Simulation summary

Within Stillinger-Weber (force field), tetragonal mercury(II) sulfide (P4$_2$/mnm, no. 136) is found to have a volume of 27.1 A^3/atom. Measurements on HgS (F-43m) find a volume of 25.05 Å³/atom (diffraction).
CuZrSe2 (P-3m1) was studied in HSE06, where its volume equals 19.2 A^3/atom.
Within PET-MAD-S 1.6+D3(BJ) (machine-learned potential), β-GaS (P63/mmc) is found to have a volume of 21.2 A^3/atom. When it is measured, the volume is 21.57 Å³/atom (diffraction).
Within PET-OMat-S (machine-learned potential), orthorhombic ScInN$_2$ (Pmmn, no. 59) is found to have a volume of 12.3 A^3/atom.
In3GaAsBi3 (R3m) was studied in BLYP, where its volume equals 38.4 A^3/atom.
tetragonal Pt$_2$AuZn$_3$ (P4/mmm, no. 123) (under 3 GPa) was studied in OFR2, where its volume equals 14.3 A^3/atom.
tetragonal KBaOH (P4/nmm, no. 129) was studied in r2SCAN, where its volume equals 22.1 A^3/atom.
Within HSE06, tetragonal CuPt$_3$ (P4/mmm, no. 123) is found to have a volume of 14.4 A^3/atom.
Within PBEsol, monoclinic Ta$_2$Ru$_2$PtCo$_3$ (C2/m, no. 12) is found to have a volume of 13.2 A^3/atom.
cubic dicopper sulfide (Pn$\bar{3}$m, no. 224) was studied in PBEsol, where its volume equals 19.3 A^3/atom. Experimentally, Cu2S (P43212) has a volume of 15.02 Å³/atom (diffraction).
tetragonal LiCa$_2$NSe (P4/mmm, no. 123) was studied in PBEsol, where its volume equals 18.0 A^3/atom.
Within HSE06, tetragonal PrTeF (P4/nmm, no. 129) is found to have a volume of 22.5 A^3/atom.
orthorhombic K$_2$GeAs$_2$ (Ibam, no. 72) was studied in PBEsol, where its volume equals 30.2 A^3/atom. Experimentally, K2GeAs2 (Ibam) has a volume of 30.58 Å³/atom (diffraction).
Within BEEF-vdW, tetragonal Fe$_2$CuAl$_3$ (P4/mmm, no. 123) is found to have a volume of 12.3 A^3/atom.
tetragonal Cd$_2$SnSiBi$_4$ (I$\bar{4}$2m, no. 121) was studied in r2SCAN, where its volume equals 35.9 A^3/atom.
monoclinic YInGaAlP$_4$ (Pm, no. 6) was studied in r2SCAN, where its volume equals 24.2 A^3/atom.